Simulation summary

At the GGA-PBE level, rocksalt strontium sulfide [Fm-3m, cubic] shows a G_Hill of 32.37 GPa, a Young's modulus (Voigt–Reuss–Hill average) of 79.48 GPa, a single-crystal elastic constant C11 of 108.1 GPa, a single-crystal elastic constant C12 of 18.88 GPa and a single-crystal elastic constant C44 of 26.07 GPa. At the GGA-PBEsol level, YGaN2 [P3m1, trigonal] shows a G_Hill of 37.25 GPa, a Young's modulus (Voigt–Reuss–Hill average) of 102.0 GPa, a single-crystal elastic constant C11 of 188.1 GPa, a single-crystal elastic constant C12 of 91.75 GPa and a single-crystal elastic constant C13 of 106.7 GPa. According to DFT-LDA, Hg4TeS3 [P-43m, cubic] has a G_Hill of 14.35 GPa, a Young's modulus (Voigt–Reuss–Hill average) of 39.90 GPa, a highest phonon frequency at q = 0 for the cell used in the calculation of 259.9 1/cm, a mixing energy relative to HgTe and HgS in the F-43m structure of 23.66 meV/atom, a ν (Hill average) of 0.391 and a longitudinal sound speed in the polycrystalline material of 3.163 km s⁻¹. At the PET-OMAD-S (machine-learned potential) level, antifluorite sodium oxide (P = 7.5 GPa) shows a G_Hill of 36.07 GPa, a Young's modulus (Voigt–Reuss–Hill average) of 93.75 GPa, a single-crystal elastic constant C11 of 139.1 GPa, a single-crystal elastic constant C12 of 47.43 GPa, a single-crystal elastic constant C44 of 30.71 GPa and a ν (Hill average) of 0.300. According to PET-OMAD-S (machine-learned potential), Rb3KBr4 [Pm-3m, cubic] has a G_Hill of 7.17 GPa, a Young's modulus (Voigt–Reuss–Hill average) of 18.43 GPa, a highest phonon frequency at q = 0 for the cell used in the calculation of 93.65 1/cm, a mixing energy relative to KBr and RbBr in the Fm-3m structure of 4.927 meV/atom, a ν (Hill average) of 0.285 and a longitudinal sound speed in the polycrystalline material of 2.698 km s⁻¹. At the PET-OMAD-S (machine-learned potential) level, MgCd2Te3 [P3m1, trigonal] shows a G_Hill of 11.83 GPa, a Young's modulus (Voigt–Reuss–Hill average) of 32.19 GPa, a single-crystal elastic constant C11 of 58.19 GPa, a single-crystal elastic constant C12 of 30.58 GPa, a single-crystal elastic constant C13 of 26.96 GPa and a single-crystal elastic constant C33 of 61.15 GPa. Measurements on ZnTe (F-43m) at ambient pressure find a shear modulus of 23.4 GPa, a Young's modulus of 61.1 GPa, a C12 of 40.7 GPa (300 K) and a Poisson's ratio of 0.3. Measurements on ZnTe (cubic, F-43m) at ambient pressure find a C11 of 71.34 GPa (single crystal, 298 K) and a C44 of 31.2 GPa. According to PET-OMAD-S (machine-learned potential), zinc telluride [F-43m, cubic] (P = 1.5 GPa) has a G_Hill of 23.26 GPa, a Young's modulus (Voigt–Reuss–Hill average) of 61.17 GPa, a single-crystal elastic constant C11 of 74.18 GPa, a single-crystal elastic constant C12 of 45.46 GPa, a single-crystal elastic constant C44 of 32.14 GPa and a ν (Hill average) of 0.315. At the GGA-PBEsol level, PtK2 [Fm-3m, cubic] shows a G_Hill of 7.85 GPa, a Young's modulus (Voigt–Reuss–Hill average) of 20.39 GPa, a single-crystal elastic constant C11 of 30.27 GPa, a single-crystal elastic constant C12 of 10.15 GPa and a single-crystal elastic constant C44 of 6.65 GPa. Measurements on PbTe (Fm-3m) find a shear modulus of 22.6 GPa, a Young's modulus of 56.9 GPa, a C11 of 105.3 GPa (single crystal, 300 K), a C12 of 7 GPa (single crystal, 300 K), a C44 of 13.43 GPa (rock salt, 300 K) and a Poisson's ratio of 0.28 (300 K, ultrasonic pulse-echo). At the GGA-PBE level, B1 lead telluride shows a G_Hill of 24.18 GPa, a Young's modulus (Voigt–Reuss–Hill average) of 60.32 GPa, a single-crystal elastic constant C11 of 106.4 GPa, a single-crystal elastic constant C12 of 6.46 GPa, a single-crystal elastic constant C44 of 14.17 GPa and a ν (Hill average) of 0.247. In the lab, KZnF3 (Pm-3m) shows a shear modulus of 39.2 GPa (perovskite, 295 K, Hill average of measured single-crystal constants, ultrasonic pulse), a C11 of 134.5 GPa, a C12 of 52.7 GPa and a C44 of 38.1 GPa. According to DFT-LDA, perovskite potassium zinc fluoride has a G_Hill of 40.94 GPa, a Young's modulus (Voigt–Reuss–Hill average) of 107.6 GPa, a single-crystal elastic constant C11 of 166.9 GPa, a single-crystal elastic constant C12 of 61.59 GPa and a single-crystal elastic constant C44 of 34.57 GPa. At the GGA-PBEsol level, Si2GeSn [P-4m2, tetragonal] (biaxially strained by -0.5% in the (001) plane) shows a G_Hill of 45.89 GPa, a Young's modulus (Voigt–Reuss–Hill average) of 113.4 GPa, a single-crystal elastic constant C11 of 139.9 GPa, a single-crystal elastic constant C12 of 24.98 GPa, a single-crystal elastic constant C13 of 48.74 GPa and a single-crystal elastic constant C33 of 119.9 GPa. According to GGA-PBEsol, CsCl-type IrAl has a G_Hill of 100.5 GPa, a Young's modulus (Voigt–Reuss–Hill average) of 265.6 GPa, a single-crystal elastic constant C11 of 331.5 GPa, a single-crystal elastic constant C12 of 208.0 GPa, a single-crystal elastic constant C44 of 139.2 GPa and a ν (Hill average) of 0.322. Experiment gives SiC (F-43m) a shear modulus of 168 GPa (β, single crystal, unrelaxed, resolved on {111}<110> slip system, from measured elastic constants), a Young's modulus of 410 GPa (β, whisker), a C11 of 390 GPa (cubic), a C12 of 142 GPa (zinc blende (3C, beta), quoted earlier experiment), a C44 of 251 GPa (3C, Brillouin spectroscopy) and a Poisson's ratio of 0.17 (β). At the GGA-PBEsol level, 3C-SiC [F-43m] shows a G_Hill of 187.2 GPa, a Young's modulus (Voigt–Reuss–Hill average) of 437.9 GPa, a single-crystal elastic constant C11 of 389.3 GPa, a single-crystal elastic constant C12 of 137.0 GPa, a single-crystal elastic constant C44 of 243.8 GPa and a ν (Hill average) of 0.170. At the GGA-PBEsol level, Al2PAs [P-4m2, tetragonal] (biaxially strained by +3% in the (001) plane) shows a G_Hill of 41.74 GPa, a Young's modulus (Voigt–Reuss–Hill average) of 104.5 GPa, a single-crystal elastic constant C11 of 131.5 GPa, a single-crystal elastic constant C12 of 29.56 GPa and a single-crystal elastic constant C13 of 53.98 GPa. Measurements on CsCl (CsCl structure, Pm-3m) at ambient pressure find a Young's modulus of 25.17 GPa (polycrystal, 298 K, Voigt-Reuss-Hill average of single-crystal constants, from single-crystal elastic constants). Measurements on CsCl (Pm-3m) at ambient pressure find a shear modulus of 10 GPa, a C11 of 36.6 GPa and a C44 of 8 GPa (single crystal, 293 K, ultrasonic). Measurements on CsCl (cesium chloride, Pm-3m) at ambient pressure find a C12 of 9.2 GPa. According to GGA-PBEsol, alpha-CsCl [Pm-3m] (at 6 GPa) has a G_Hill of 23.17 GPa, a Young's modulus (Voigt–Reuss–Hill average) of 59.71 GPa, a single-crystal elastic constant C11 of 69.41 GPa, a single-crystal elastic constant C12 of 35.80 GPa and a single-crystal elastic constant C44 of 28.74 GPa. According to PET-OMAD-S (machine-learned potential), VNbC [P3m1, trigonal] (cell parameters taken from TaNbC) has a G_Hill of 50.51 GPa, a Young's modulus (Voigt–Reuss–Hill average) of 132.9 GPa, a single-crystal elastic constant C11 of 266.4 GPa, a single-crystal elastic constant C12 of 60.07 GPa, a single-crystal elastic constant C13 of 54.69 GPa and a single-crystal elastic constant C33 of 216.9 GPa. According to SevenNet-l3i5 (machine-learned potential), W2IrPt [Pmm2, orthorhombic] has a G_Hill of 55.65 GPa, a Young's modulus (Voigt–Reuss–Hill average) of 157.8 GPa, a ν (Hill average) of 0.418, a longitudinal sound speed in the polycrystalline material of 4.396 km s⁻¹, a transverse sound velocity vt of the polycrystalline aggregate of 1.653 km s⁻¹ and a Debye temperature ΘD from the average sound velocity of 224.5 K. According to MACE-MPA-0 (machine-learned potential), TiNb2Ru3 [P4/mmm, tetragonal] has a G_Hill of 65.03 GPa, a Young's modulus (Voigt–Reuss–Hill average) of 177.1 GPa, a single-crystal elastic constant C11 of 340.4 GPa, a single-crystal elastic constant C12 of 126.5 GPa, a single-crystal elastic constant C13 of 165.8 GPa and a single-crystal elastic constant C33 of 322.0 GPa. According to PET-OMAD-S (machine-learned potential), Sr2H2BrCl [P4mm, tetragonal] has a G_Hill of 20.98 GPa, a Young's modulus (Voigt–Reuss–Hill average) of 52.98 GPa, a highest phonon frequency at q = 0 for the cell used in the calculation of 976.4 1/cm, a mixing energy relative to SrHCl and SrHBr in the P4/nmm structure of 5.989 meV/atom, a ν (Hill average) of 0.263 and a longitudinal sound speed in the polycrystalline material of 3.999 km s⁻¹. In experiments on Li2O (Fm-3m) at ambient pressure, the Young's modulus is 140 GPa (ceramic), the C11 is 202 GPa (300 K, inelastic neutron scattering), the C12 is 21.5 GPa (300 K, inelastic neutron scattering) and the C44 is 67 GPa. At the PET-OMAD-S (machine-learned potential) level, lithium oxide [Fm-3m, cubic] (P = 10 GPa) shows a G_Hill of 85.61 GPa, a Young's modulus (Voigt–Reuss–Hill average) of 206.3 GPa, a single-crystal elastic constant C11 of 255.3 GPa, a single-crystal elastic constant C12 of 47.08 GPa, a single-crystal elastic constant C44 of 75.10 GPa and a ν (Hill average) of 0.205. At the GGA-PBEsol level, CsCl-type RuSi [Pm-3m] shows a G_Hill of 124.3 GPa, a Young's modulus (Voigt–Reuss–Hill average) of 324.9 GPa, a single-crystal elastic constant C11 of 547.0 GPa, a single-crystal elastic constant C12 of 146.6 GPa, a single-crystal elastic constant C44 of 89.47 GPa and a ν (Hill average) of 0.307. At the PET-OMAD-S (machine-learned potential) level, full-Heusler LiIrGa2 shows a G_Hill of 33.90 GPa, a Young's modulus (Voigt–Reuss–Hill average) of 93.43 GPa, a single-crystal elastic constant C11 of 137.6 GPa, a single-crystal elastic constant C12 of 122.8 GPa, a single-crystal elastic constant C44 of 81.02 GPa and a ν (Hill average) of 0.378. According to PET-OMAD-S (machine-learned potential), Pb4SeS3 [Pm-3m, cubic] has a G_Hill of 24.62 GPa, a Young's modulus (Voigt–Reuss–Hill average) of 63.99 GPa, a highest phonon frequency at q = 0 for the cell used in the calculation of 100.5 1/cm, a mixing energy relative to PbSe and PbS in the Fm-3m structure of 8.498 meV/atom, a ν (Hill average) of 0.300 and a longitudinal sound speed in the polycrystalline material of 3.304 km s⁻¹. Experimentally, TaC (B1, Fm-3m) at ambient pressure has a C11 of 595 GPa (single crystal, ultrasonics), a C12 of 150 GPa (single crystal, neutron data) and a C44 of 190 GPa (single crystal, neutron data). Experimentally, TaC (Fm-3m) at ambient pressure has a shear modulus of 216 GPa (room-temperature experiment of Brown et al. 1966) and a Young's modulus of 579 GPa. Experimentally, TaC (face centered cubic, Fm-3m) at ambient pressure has a Poisson's ratio of 0.24. According to PET-OMAD-S (machine-learned potential), B1 tantalum carbide (P = 8 GPa) has a G_Hill of 164.2 GPa, a Young's modulus (Voigt–Reuss–Hill average) of 423.9 GPa, a single-crystal elastic constant C11 of 735.0 GPa, a single-crystal elastic constant C12 of 139.5 GPa, a single-crystal elastic constant C44 of 107.7 GPa and a ν (Hill average) of 0.291. At the SevenNet-l3i5 (machine-learned potential) level, TaRuCo2 [P4/mmm, tetragonal] shows a G_Hill of 45.90 GPa, a Young's modulus (Voigt–Reuss–Hill average) of 128.8 GPa, a single-crystal elastic constant C11 of 316.4 GPa, a single-crystal elastic constant C12 of 251.8 GPa, a single-crystal elastic constant C13 of 166.8 GPa and a single-crystal elastic constant C33 of 245.8 GPa. Experiment gives GeO2 (P42/mnm) a shear modulus of 150 GPa (tetragonal, isotropic average), a Young's modulus of 378 GPa (tetragonal, isotropic average), a C11 of 337.2 GPa (single crystal, ultrasonics), a C12 of 188.2 GPa (rutile structure, 298 K), a C13 of 187.4 GPa (rutile structure, 298 K) and a C33 of 599.4 GPa (single crystal, ultrasonics). At the PET-OMAD-S (machine-learned potential) level, tetragonal germanium dioxide shows a G_Hill of 128.0 GPa, a Young's modulus (Voigt–Reuss–Hill average) of 323.4 GPa, a single-crystal elastic constant C11 of 281.2 GPa, a single-crystal elastic constant C12 of 181.1 GPa, a single-crystal elastic constant C13 of 164.7 GPa and a single-crystal elastic constant C33 of 528.9 GPa. Experimentally, SnSe (Pnma) has a Young's modulus of 26.4 GPa (ultrasonic pulse echo) and a Poisson's ratio of 0.37 (ultrasonic pulse echo). Experimentally, SnSe (α, Pnma) has a shear modulus of 16 GPa. According to GGA-PBE, rocksalt tin selenide has a G_Hill of 29.11 GPa, a Young's modulus (Voigt–Reuss–Hill average) of 72.96 GPa, a single-crystal elastic constant C11 of 124.6 GPa, a single-crystal elastic constant C12 of 11.60 GPa, a single-crystal elastic constant C44 of 18.04 GPa and a ν (Hill average) of 0.253. When Ti0.75Zr0.25NiSn (alloy, half-Heusler, F-43m) is measured, the shear modulus is 70.2 GPa (isotropic polycrystal, printed as c44, RUS), the Young's modulus is 178.2 GPa (polycrystal, RUS) and the Poisson's ratio is 0.268 (polycrystal, RUS). At the GGA-PBE level, ZrTi3Ni4Sn4 [P-43m] shows a G_Hill of 69.64 GPa, a Young's modulus (Voigt–Reuss–Hill average) of 176.1 GPa, a highest phonon frequency at q = 0 for the cell used in the calculation of 251.7 1/cm, a ν (Hill average) of 0.265, a longitudinal sound speed in the polycrystalline material of 5.470 km s⁻¹ and a transverse sound velocity vt of the polycrystalline aggregate of 3.095 km s⁻¹. According to MACE-MPA-0 (machine-learned potential), NbMo3N4 [P-6m2, hexagonal] has a G_Hill of 194.7 GPa, a Young's modulus (Voigt–Reuss–Hill average) of 501.5 GPa, a single-crystal elastic constant C11 of 623.4 GPa, a single-crystal elastic constant C12 of 255.5 GPa, a single-crystal elastic constant C13 of 244.0 GPa and a single-crystal elastic constant C33 of 837.7 GPa. According to GGA-PBEsol, TiPtSi [F-43m] has a G_Hill of 74.03 GPa, a Young's modulus (Voigt–Reuss–Hill average) of 195.4 GPa, a single-crystal elastic constant C11 of 247.2 GPa, a single-crystal elastic constant C12 of 147.3 GPa and a single-crystal elastic constant C44 of 96.34 GPa. At the MACE-MPA-0 (machine-learned potential) level, HfRuN [P3m1, trigonal] shows a G_Hill of 47.70 GPa, a Young's modulus (Voigt–Reuss–Hill average) of 128.8 GPa, a single-crystal elastic constant C11 of 192.0 GPa, a single-crystal elastic constant C12 of 96.18 GPa, a single-crystal elastic constant C13 of 112.0 GPa and a single-crystal elastic constant C33 of 293.1 GPa. Experiment gives BeTe (F-43m) a C11 of 89 GPa (film, Raman frequencies of folded acoustic phonons). According to GGA-PBEsol, beryllium telluride [F-43m, cubic] has a G_Hill of 40.69 GPa, a Young's modulus (Voigt–Reuss–Hill average) of 99.66 GPa, a single-crystal elastic constant C11 of 99.94 GPa, a single-crystal elastic constant C12 of 40.48 GPa, a single-crystal elastic constant C44 of 50.21 GPa and a highest phonon frequency at q = 0 for the cell used in the calculation of 542.4 1/cm.